Computed values

Task: estimate the DFT (r2SCAN) result for BaMgRuGa2 (space group No. 123).
Answer: volume 23.8 A^3/atom

Q: What does r²SCAN+rVV10 give for La4BiAs2Se (space group No. 10)?
A: The volume is 30.8 A^3/atom.

Task: estimate the DFT (r2SCAN) result for yttrium monosilicide (space group No. 62).
Answer: volume 21.7 A^3/atom

Task: estimate the DFT (r2SCAN) result for MnPt2Cu6 (space group No. 12).
Answer: volume 12.7 A^3/atom

Task: estimate the r²SCAN+U+rVV10 result for TlCd2MnBr8 (space group P-1).
Answer: volume 30.7 A^3/atom

Q: What does r²SCAN+U+rVV10 give for Na6VBr6Cl2 (space group Fm-3m)?
A: The volume is 25.4 A^3/atom.

Measurements on CaAg (Cmcm) find a volume of 27.05 Å³/atom (diffraction).
Task: estimate the DFT (r2SCAN) result for CaAg (space group No. 62).
Answer: volume 26.7 A^3/atom

Measurements on Ni3P (I-4) find a volume of 10.98 Å³/atom (diffraction).
Task: estimate the DFT (r2SCAN) result for Ni3P (space group P42/n).
Answer: volume 10.7 A^3/atom

Q: What does DFT (r2SCAN) give for Cu6GeNbS8 (space group No. 186)?
A: The volume is 18.9 A^3/atom.

Task: estimate the DFT (r2SCAN) result for Ta3V8In (space group P3m1).
Answer: volume 15.1 A^3/atom

Task: estimate the DFT (r2SCAN) result for NaLi2TlCl6 (space group No. 146).
Answer: volume 22.6 A^3/atom

Task: estimate the DFT (r2SCAN) result for BaLa2CdO5 (space group No. 140).
Answer: volume 16.4 A^3/atom